{"formula": "SiC", "sg": "P-6m2", "experiment": "SiC (3C, F-43m): smallest direct gap 6.0 eV (298 K)", "xc": "r2SCAN+rVV10", "calculated direct band gap [eV]": 2.240}
{"formula": "SbAlF6", "sg": "R-3", "xc": "HSE06", "calculated direct band gap [eV]": 6.081, "Voigt–Reuss–Hill shear modulus [GPa]": 22.29, "VRH Young's modulus [GPa]": 44.79, "elastic constant C11 [GPa]": 41.77, "elastic constant C12 [GPa]": -16.22, "elastic constant C13 [GPa]": 12.52}
{"formula": "KRbI2O6", "sg": "Pm", "xc": "HSE06", "calculated direct band gap [eV]": 3.963}
{"formula": "PdSe2Br6", "sg": "P-1", "case": "at 1 GPa", "xc": "rVV10", "calculated direct band gap [eV]": 1.002}
{"formula": "Mg5Sn3Se8", "sg": "R-3m, #166", "xc": "PBEsol", "calculated direct band gap [eV]": 0.820}
{"formula": "BaNb2O6", "sg": "C2/m, #12", "case": "-2.4% axial strain in the [001] direction", "experiment": "unstrained BaNb2O6 (C2221): band gap 3.77 eV (powder, diffuse reflectance)", "xc": "PBEsol", "calculated direct band gap [eV]": 3.468}
{"formula": "Li7TaO6", "sg": "R3", "case": "-2.4% uniaxial strain along [0001]", "xc": "GW (G0W0@PBE)", "calculated direct band gap [eV]": 6.962}
{"formula": "LaNiBi", "sg": "F-43m, #216", "case": "sheared by +3.6% between the [001] and [110] axes", "xc": "HSE06", "calculated direct band gap [eV]": 1.148, "strain energy E_s [meV/atom]": 3.076, "τ [GPa]": 1.094}